Calculated properties

| compound | symmetry | case | method | result | expt. |
|---|---|---|---|---|---|
| tetragonal Co4Rh | I4/m, tetragonal | P = 16 GPa | DFT-PBEsol | atomic volume 10.5 Å³ per atom | - |
| cubic yttrium disilicate | Fd-3m, cubic | - | DFT-PBEsol | atomic volume 10.1 Å³ per atom | Y2Si2O7 (C2/m): volume 12.92 Å³/atom (280 K, diffraction) |
| orthorhombic CsNiO2 | Cmcm, orthorhombic | spin-restricted | MS1 | E − E(FM start) 211.8 meV per Ni atom | - |
| monoclinic LuInCl2Br4 | C2, monoclinic | - | B1WC | calculated direct band gap 4.067 eV | - |
| V3Al | Pm-3n | - | PBEsol+DMFT | largest persistent d-electron local moment in the paramagnet 0.479 Bohr magnetons; max. instantaneous d moment 1.947 Bohr magnetons; quasiparticle mass enhancement 1/Z 1.420 | - |
| hexagonal Os6BSi2 | P-62m, hexagonal | - | hybrid DFT (HSE06) | atomic volume 12.5 Å³ per atom | - |
| tetragonal Rh6CoNiAl8 | I4/mmm, tetragonal | (001) in-plane biaxial strain of -1.5% | DFT (r2SCAN) | strain along the (001) plane normal 1.517 % | - |
| trigonal Sn3S2Se2Te2 | P3m1, trigonal | - | r2SCAN+D3(BJ) | density 5.663 g/cm^3; mean nearest-neighbor separation 2.722 Å; cell length a 3.855 Å; c 18.98 Å; mean bond length between the Sn site and its 6 nearest neighbours 2.751 Å | - |
| Pb3CdSnS5 | R3m | - | hybrid DFT (HSE06) | calculated electronic band gap 0.78 eV | - |
| PdPt2AgO6 | Cmmm | - | WC | density of states within about 0.2 eV of the Fermi energy 0.376 states/eV per atom | - |
| orthorhombic PtPd5Ni6 | Pmm2, orthorhombic | - | DFT-PBEsol | atomic volume 12.7 Å³ per atom | - |
| Cs2KHfOF5 | I4mm | - | DFT (r2SCAN) | elastic tensor component C33 70.26 GPa; elastic tensor component C44 15.75 GPa; ν_H 0.285; aggregate compressional wave velocity V_P 3.549 km/s; speed of sound (shear waves, polycrystal) 1.946 km/s; Debye temperature Θ_D from the average sound velocity 238.9 K | - |